Computed values

| Crystal | Symmetry | System | Functional | Remark | Result | experimental value |
|---|---|---|---|---|---|---|
| Zr4CN | Cmmm | - | PET-OMAD-S (machine-learned potential) | without LO-TO splitting | top optical phonon 589 cm⁻¹ | - |
| trigonal CaCo2O6 | P-31m | cell parameters taken from CaIr2O6 | DFT (PBEsol) | - | density of states within about 0.2 eV of the Fermi level 0.553 states/eV per atom; spin polarisation near the Fermi level -99.24 %; largest spin moment on one atom 1.185 μB | - |
| SrLaAgSSe2 | Cmcm | - | DFT (r2SCAN) | - | hole mass (harmonic mean over directions) 0.867 m_e | - |
| TaVIr6Al4 | I4/mmm | - | SevenNet-0 (machine-learned potential) | - | volume 14 Å³ per atom | - |
| rhombohedral BaRh2Cd | R-3m | - | DFT (r2SCAN) | doubtful | mean Fermi velocity 2.832 10⁵ m/s | - |
| Cd3MgS3Se | R3m | - | PET-OMat-S (machine-learned potential) | without LO-TO splitting | top optical phonon 311 cm⁻¹ | - |
| orthorhombic NaAu2PSe4 | I222 | at 1.5 gigapascals | DFT (PBEsol) | - | volume 23 Å³ per atom | - |
| rhombohedral Na2Li2SrP2 | R-3m | - | DD-RSH-CAM+SOC | - | computed smallest direct gap 2.098 eV | - |
| orthorhombic Pb3CdSSe3 | Imm2 | under biaxial strain of +1% in the (001) plane, other dimensions fixed | DFT (LDA) | - | computed smallest direct gap 1.028 eV | - |
| Co2RhAl3 | Cmmm | - | BLYP | - | density of states within about 0.2 eV of the Fermi level 0.480 states/eV per atom | - |
| monoclinic LiMnCl6 | C2/m | - | r2SCAN+rVV10 | - | largest spin moment on one atom 2.938 μB | - |
| tetragonal AgCuZnSiTe4 | I-4 | - | HISS | - | volume 28 Å³ per atom | - |
| trigonal ordered AgIn0.5Al0.5O2 | P-3m1 | - | mTASK | - | mean electron mass 0.39 electron masses | - |
| orthorhombic ordered La2Se1.5S1.5 | Pmc21 | - | hybrid DFT (HSE06) | - | energy of formation -2.4 eV per atom | - |
| Mg4RhCu | I422 | - | hybrid DFT (HSE06) | - | computed band gap 0.0 eV | - |
| V3Fe | Pm-3n | - | DFT (PBEsol) | - | density 7.169 g/cm³; mean distance to the nearest neighbour 2.362 Å; lattice constant a 4.589 Å; mean distance from the Fe site to its 12 nearest neighbours 2.566 Å | - |
| hexagonal SrAuSb | P-6m2 | uniaxially strained by +1.6% along [11-20], zero transverse strain | DFT (PBEsol) | - | computed band gap 0.0 eV | - |
| orthorhombic PtCu3 | Cmmm | - | PET-OMAD-S (machine-learned potential) | - | volume 12 Å³ per atom | - |
| cubic Pd7Sb | Fm-3m | - | DFT (PBEsol) | - | energy of formation -0.2 eV per atom | - |
| AgCu2PS4 | Pmn21 | +2.4% uniaxial strain along [010], other dimensions held | hybrid DFT (HSE06) | - | computed band gap 2.4 eV | - |
| tetragonal Zr2WRh | P4/mmm | - | rSCAN | - | computed band gap 0.0 eV | - |
| tetragonal AgInTe2 | I-42m | - | PET-MAD-S 1.6+D3(BJ) (machine-learned potential) | - | elastic constant C44 0.49 GPa; highest zone-centre vibration of the computed cell 212.3 cm⁻¹; Poisson's ratio (Hill average) 0.377 | - |
| cubic CuIn2 | Fm-3m | - | hybrid DFT (HSE06) | without LO-TO splitting | top optical phonon 149 cm⁻¹ | - |
| tetragonal ordered In0.2Ga0.8N | I-4m2 | - | SevenNet-l3i5 (machine-learned potential) | without LO-TO splitting | top optical phonon 648 cm⁻¹ | - |
| cubic InNiSn | F-43m | - | DFT (r2SCAN) | - | bulk modulus 96 GPa | - |
| rhombohedral Ge5C3 | R3m | - | hybrid DFT (HSE06) | without LO-TO splitting | top optical phonon 755 cm⁻¹ | - |
| VMo4 | R-3m | - | r2SCAN+SOC | - | density of states within about 0.2 eV of the Fermi level 0.501 states/eV per atom | - |
| tetragonal ordered Mg0.5Zn0.5SnAs2 | I-4 | cell parameters taken from MgCdSn2As4 | DFT (r2SCAN) | - | mean distance to the nearest neighbour 2.585 Å; mean distance from the Zn site to its 4 nearest neighbours 2.539 Å | - |
| cubic Rb2NaIrO6 | Fm-3m | - | DFT (PBEsol) | doubtful: two programs disagree under PBEsol | median energy of the optical transitions 1.805 eV | - |
| rhombohedral Mo2C | R-3m | - | DFT (PBEsol) | - | volume 12 Å³ per atom | - |
| cubic AgTeF6 | Fm-3m | biaxial ε_∥ = +2.4%, (111) plane | hybrid DFT (HSE06) | - | volume 21 Å³ per atom | - |
| rhombohedral MgGeN2 | R3m | - | mBJ+SOC | - | computed smallest direct gap 1.258 eV | MgGeN2 (Pna21): band gap = 4.28 eV (film, optical transmittance) |